Simulation summary

Calculations on the (221) surface of L12 YPt3 in Pm-3m with DFT (r2SCAN) yield an E_vac − EF of 4.06 eV. When CuAlS2 (I-42d) is measured, the band gap is 3.49 eV (300 K, optical). Calculations on chalcopyrite copper aluminum disulfide with DD-RSH-CAM with spin-orbit coupling yield a theoretical VBM–CBM gap of 3.90 eV. Calculations on ordered Mg₀.₇₅Zn₀.₂₅Se in P4̄3m, No. 215 with DFT (r2SCAN) yield a cell volume per atom of 25.3 Å3/atom. Calculations on Ga₄GeSb₂Se in I4̄2m, No. 121 with derived from HSE06, and from the study of doping limits (r2SCAN+rVV10, against HSE06's band edges) yield a width of the Fermi-level window between the doping limits of 0.23 eV. Calculations on PdCuZn3 in I4mm with DFT (r2SCAN) yield a theoretical density of 9.09 g/cm^3, a decomposition energy ΔEd (compound minus competing phases) of 39 meV atom⁻¹, an atomisation energy per atom of 2.76 eV per atom and a DOS at EF of 0.25 per eV per atom. With DFT (r2SCAN), we obtain for PbCu₁₆B₁₅Se₃₂ in I4̄, No. 82 a theoretical density of 5.80 g/cm^3, a decomposition energy ΔEd (compound minus competing phases) of 83 meV atom⁻¹, an atomisation energy per atom of 3.89 eV per atom and a DOS at EF of 0.05 per eV per atom. With DFT (r2SCAN), we obtain for the (011̄2) surface of Sc₅SbTe₄ in R3̄m, No. 166 (remark: on (01−12), next to Sc) an energy barrier for NH₃ dissociation from the molecularly adsorbed state (r²SCAN) of 1.08 eV, an ETS for NH₃ dissociation in r2SCAN of -0.104 eV and a DFT-r2SCAN energy of side-by-side NH₃ dissociation products of -1.43 eV. With DFT (r2SCAN), we obtain for monoclinic BaIrO3 in C2/m (element: Ir) a range of ¹⁹³Ir isomer shifts across sites of 0.37 mm/s. With r2SCAN, against HSE06's band edges, we obtain for Ni substituting for Cu in copper vanadium telluride in P4̄3m, No. 215 an acceptor CTL w.r.t. VBM of 0.61 eV, a deepest defect transition level, from the nearer of the VBM and CBM of 0.54 eV, an acceptor-related photoluminescence band maximum ħω_max of 0.56 eV and a classical capture barrier of 1.38 eV. Calculations on La₂Al₇ in P3̄m1, No. 164 with DFT (r2SCAN) yield a magnetization M of 0.00 μB/atom. With r2SCAN+rVV10, we obtain for ordered Zr₀.₂₅Ti₀.₇₅N in Pm3̄m, No. 221 an E_form of -1.95 eV per atom. With DFT (r2SCAN), we obtain for IrBe4Al in F-43m a cell volume per atom of 9.4 Å3/atom.